Simulation summary

With PET-OMAD-S (machine-learned potential), we obtain for C54 TiSi2 (space group Fddd) a shear modulus (Hill average) of 101.8 GPa, a Young's modulus (Hill average) of 245.2 GPa, a Poisson's ratio (Hill average) of 0.204, a longitudinal speed of sound in a polycrystal of 8.099 km/s, a transverse speed of sound in a polycrystal of 4.937 km/s and an elastic Debye temperature of 677.0 K. When it is measured, the shear modulus is 115 GPa, the Young's modulus is 255.6 GPa (orthorhombic), the Poisson's ratio is 0.24, the longitudinal speed of sound is 8.629 km/s (single crystal, Hill average of Nakamura's measured single-crystal elastic constants), the transverse speed of sound is 5.34 km/s (at room temperature, from the elastic constants, on a single crystal) and the Debye temperature is 727 K (single crystal, from elastic constants, Hill average of Nakamura's measured single-crystal elastic constants). With PBE+D3(BJ), we obtain for ordered Ga0.5Al0.5P (space group R3m, #160) a volume of 20.5 Å³/atom. With DFT (LDA), we obtain for B1 BaTe (ε = +1.5% along [110], all other strain components zero) a hole mass (harmonic mean over directions) of 0.338 m_e, an energy relative to the unstrained cell of 1.730 meV/atom and a uniaxial stress, positive in tension of 0.893 GPa. With DFT-r2SCAN, we obtain for MoS4Sr (space group I41/a, #88) a density of 3.283 g/cm³, a mean distance to the nearest neighbour of 2.342 Å, a lattice constant a of 6.353 Å, a lattice constant c of 15.63 Å and a mean distance from the S site to its first shell of neighbours of 2.191 Å. Calculations on AlRu2W (space group Fm-3m, #225) with PET-OMAD-S (machine-learned potential) yield a shear modulus (Hill average) of 59.03 GPa, a Young's modulus (Hill average) of 164.6 GPa, an elastic constant C11 of 281.2 GPa, an elastic constant C12 of 248.5 GPa, an elastic constant C44 of 128.6 GPa and a Poisson's ratio (Hill average) of 0.394. Calculations on hcp Mg (space group P63/mmc, #194) ((10-10) plane strained biaxially by +3%) with DFT-PBEsol yield a volume of 23.2 Å³/atom. In experiments on unstrained Mg (P63/mmc), the volume is 23.24 Å³/atom (diffraction). With PET-OMAD-S (machine-learned potential), we obtain for AgLi (space group I41/amd, #141) (constrained to the AgAl lattice) a lowest optical phonon at the zone centre (negative if imaginary) of 105.3 cm⁻¹. Calculations on fcc Cu with DFT-PBEsol yield a lattice constant a of 3.568 Å, a density of 9.291 g/cm³, a mean distance to the nearest neighbour of 2.523 Å, a shortest distance from Cu to its first shell of neighbours of 2.523 Å and a longest distance from Cu to its first shell of neighbours of 2.523 Å. Experimentally, it has a = 3.61 Å (cubic) and a density of 8.89 g/cm³ (rolled).